Simulation summary

| compound | symmetry | system | functional | calculated smallest direct gap [eV] | experimental value |
|---|---|---|---|---|---|
| hexagonal AlB7N8 | P-6m2 | - | HSE06@PBE | 4.207 | - |
| monoclinic GaAlO3 | - | +1.8% shear strain between [010] and [001] | HSE06@PBE | 5.367 | GaAlO3 (alloy, R-3c): band gap 6.45 eV (film, XPS energy-loss onset) |
| CsCuBr3 | C2221 | - | PBE+D4 | 0.428 | - |
| monoclinic SiCO4 | P2 | -3.6% biaxial strain in the (010) plane, other dimensions held | RPBE | 7.136 | - |
| tetragonal TiO2 | P42/mnm | on the lattice of SnO2 | DFT-HSE06 | 2.911 | unstrained TiO2 (rutile, P42/mnm): smallest direct gap 3.2 eV |
| monoclinic Y2GeSiO7 | Cm | - | HSE03 | 5.852 | - |
| zinc-blende AlP | F-43m | +3.6% uniaxial strain along [110], other dimensions held | DFT (LDA) | 2.747 | unstrained AlP (F-43m): smallest direct gap 3.62 eV (experimental value from Madelung's handbook) |
| HfPtS2Se2 | P2/m | - | DFT-r2SCAN | 0.939 | - |
| cubic ZnTe | F-43m | - | PBE0@PBE | 2.902 | band gap 2.26 eV (bulk) |
| cubic HfO2 | Fm-3m | - | HSE06@PBE | 5.504 | HfO2 (phase not stated): smallest direct gap 5.9 eV |
| CsSnIBr2 perovskite | P4/mmm | - | DFT-PBE | 0.474 | CsSnIBr2 (alloy, Pm-3m): band gap 1.65 eV (optical absorption onset) |
| anatase-type ZrO2 | - | +3% biaxial strain in the (001) plane | GW (G₀W₀@PBE) | 5.546 | unstrained ZrO2 (monoclinic, P21/c): smallest direct gap 5.3 eV (electron energy loss spectroscopy) |